RuAsSe [P2₁/c, #14] by HSE06 -> calculated bandgap energy 1.32 eV
AlAgZr [P-6m2, #187], -1.5% uniaxial strain along [0001] by HSE06 -> calculated bandgap energy 0.00 eV
MoOCl₄ (molybdenum(VI) tetrachloride oxide) [I4, #79] by DD-PBE0 -> calculated bandgap energy 2.80 eV
AlB2-type manganese diboride, +0.75% uniaxial strain along [1-100] by LDA -> calculated bandgap energy 0.00 eV; vs measured: unstrained MnB2 (P6/mmm): band gap = 0 eV (a metal, no gap)
ZrCs₂Br₅I [I4mm, #107], -1.6% biaxial strain in the (100) plane by rev-vdW-DF2 -> calculated bandgap energy 2.08 eV
Mo₅V₂Ta [I4/mmm, #139], on the lattice of TaNb2Mo5 by HISS -> calculated bandgap energy 0.00 eV
ZnCd₂Sn₂Te₅ [R3m, #160] by r²SCAN -> calculated bandgap energy 0.72 eV
BaSr2Zn3O6 [C2], at 3 GPa by DD-r2SCANH -> calculated bandgap energy 5.15 eV
Al₂InNP₂ [I-4m2, #119] by HSE06 -> calculated bandgap energy 1.06 eV
ordered CaSe₀.₈Te₀.₂ [I4/m, #87], -3% biaxial strain in the (001) plane by HSE06 -> calculated bandgap energy 2.68 eV
NiCoRuW [Pmmm, #47], +1% biaxial strain in the (001) plane by PBEsol+DMFT -> calculated bandgap energy 0.00 eV
BaPdZn2Sn [Imm2], at 2 GPa by BEEF-vdW -> calculated bandgap energy 0.00 eV
NiMg₂N₂ [C2/m, #12], -1.5% biaxial strain in the (001) plane by HSE06 (remark: doubtful) -> calculated bandgap energy 0.93 eV
ordered GaP₀.₂₅As₀.₅Sb₀.₂₅ [Pmm2, #25], on the lattice of In4PAs2Sb by HSE06 -> calculated bandgap energy 0.00 eV
Al₂CO (aluminium monoxycarbide) [P-4m2, #115] by HSE06 -> calculated bandgap energy 1.94 eV
BaPtSn3 [I4mm] by LAK -> calculated bandgap energy 0.00 eV
ordered MgS₀.₂₅Te₀.₇₅ [Cm, #8], -2% biaxial strain in the (001) plane by GLLB-SC -> calculated bandgap energy 3.90 eV
Ga₂NiHf₆ [P-62m, #189] by HSE12s -> calculated bandgap energy 0.00 eV
AgAuIn₂ [Fm-3m, #225] by HSE06 -> calculated bandgap energy 0.00 eV
K2ThCu2S4 [C2/m], at 6 GPa by r2SCAN+D3(BJ) -> calculated bandgap energy 1.04 eV; vs measured: K2ThCu2S4 (C2/m) at ambient pressure: optical gap = 2.17 eV (at an unstated temperature, by optical spectroscopy)
ordered Ge₀.₇₅Sn₀.₂₅Te [R-3m, #166] by BEEF-vdW -> calculated bandgap energy 0.22 eV
SrMoAsO6 [P312] by vdW-DF2 -> calculated bandgap energy 0.00 eV
TiSnTaSe6 [P3m1] by r²SCAN -> calculated bandgap energy 0.00 eV
ordered Mg₀.₅Zn₀.₅O [I4₁/amd, #141], -2.4% uniaxial strain along [001] by HSE06 -> calculated bandgap energy 3.94 eV; vs measured: Mg0.5Zn0.5O (alloy): band gap = 4.5 eV (film)